Calculated properties

monoclinic Mn₂Fe₃Al₄ (C2/m)
functional: DFT-r2SCAN
volume: 12.9 Å³ per atom

orthorhombic SrO₂ (Immm)
functional: DFT-r2SCAN
volume: 15.2 Å³ per atom
observed: SrO2 (I4/mmm): volume 13.76 Å³/atom (diffraction)

orthorhombic Ga₂SnGeSe₆ (Fdd2)
functional: r2SCAN+rVV10
volume: 27.1 Å³ per atom

orthorhombic MnCoAl₅ (Cmcm)
functional: DFT-r2SCAN
volume: 14.1 Å³ per atom

marcasite-type FeP₂
functional: DFT-r2SCAN
volume: 12.6 Å³ per atom

orthorhombic YbMnO₃ (Pnma)
functional: r2SCAN+U
volume: 10.9 Å³ per atom
observed: volume 11.02 Å³/atom (diffraction)

triclinic KZn₂(HPO₄)(PO₄) (P1̄)
functional: DFT-r2SCAN
volume: 14.3 Å³ per atom

orthorhombic AlSbSe₃ (Cmc2₁)
functional: HSE06+D3
volume: 26.1 Å³ per atom

cubic Ca₂Ta₂O₆F (Fd3̄m)
functional: DFT-r2SCAN
volume: 12.5 Å³ per atom
observed: volume 12.86 Å³/atom (diffraction)

Zr2N2S (P63/mmc)
functional: DFT-r2SCAN
volume: 14.6 Å³ per atom
observed: volume 14.47 Å³/atom (diffraction)

monoclinic Ca₂NdRuO₆ (Pc)
functional: DFT-r2SCAN
volume: 13.0 Å³ per atom

MgNi2O4 (I41/amd)
functional: DFT-r2SCAN
volume: 9.9 Å³ per atom

YV2Ga4 (I4/mmm)
functional: DFT-r2SCAN
volume: 16.6 Å³ per atom

cubic SnGe₇Te₈ (Fm3̄m)
functional: r2SCAN+rVV10
volume: 26.9 Å³ per atom

tetragonal Fe₅Al₄Si (P4/mmm)
functional: revTPSS
volume: 11.2 Å³ per atom

trigonal ZrTiCr₄ (P3̄m1)
functional: DFT-r2SCAN
volume: 14.4 Å³ per atom

triclinic Sr₃VO₆ (P1̄)
functional: DFT-r2SCAN
volume: 15.5 Å³ per atom

ZnGa2GeN4 (I-42m)
functional: DFT-r2SCAN
volume: 11.3 Å³ per atom

rhombohedral Ca₂NH (R3̄m)
functional: DFT-r2SCAN
volume: 16.0 Å³ per atom
observed: Ca2NH (Fd-3m): volume 16.28 Å³/atom (293 K, diffraction)

orthorhombic Li₂MgCl₄ (Imma)
functional: r2SCAN+rVV10
volume: 19.8 Å³ per atom

tetragonal AgIn₃P₂Se₂ (P4̄m2)
functional: r2SCAN+rVV10
volume: 26.5 Å³ per atom

C14 TiZn₂
functional: revTPSS
volume: 14.4 Å³ per atom
observed: volume 15.19 Å³/atom (diffraction)

tetragonal SrCoN (P4₂/mmc)
functional: DFT-r2SCAN
volume: 16.9 Å³ per atom

rhombohedral Ti₈O₁₃ (R3̄)
functional: DFT-r2SCAN
volume: 11.5 Å³ per atom

tetragonal Cu₂GaAlS₄ (I4̄)
functional: DFT-r2SCAN
volume: 18.5 Å³ per atom

orthorhombic TiVP (Pnma)
functional: r2SCAN+rVV10
volume: 13.6 Å³ per atom

monoclinic CuScSe₂ (C2/m)
functional: r2SCAN+rVV10
volume: 20.4 Å³ per atom

tetragonal YMn₄P₂ (P4₂/mnm)
functional: DFT-r2SCAN
volume: 14.6 Å³ per atom

triclinic Te₁₇Se₁₂ (P1)
functional: r2SCAN+rVV10
volume: 34.7 Å³ per atom

monoclinic ZnFeSi₂O₆ (C2/c)
functional: r2SCAN+U
volume: 11.3 Å³ per atom

rhombohedral Y₂AsS (R3̄m)
functional: DFT-r2SCAN
volume: 22.9 Å³ per atom

cubic V₂CrCo₃Ga₂ (Pn3̄m)
functional: DFT-r2SCAN
volume: 11.9 Å³ per atom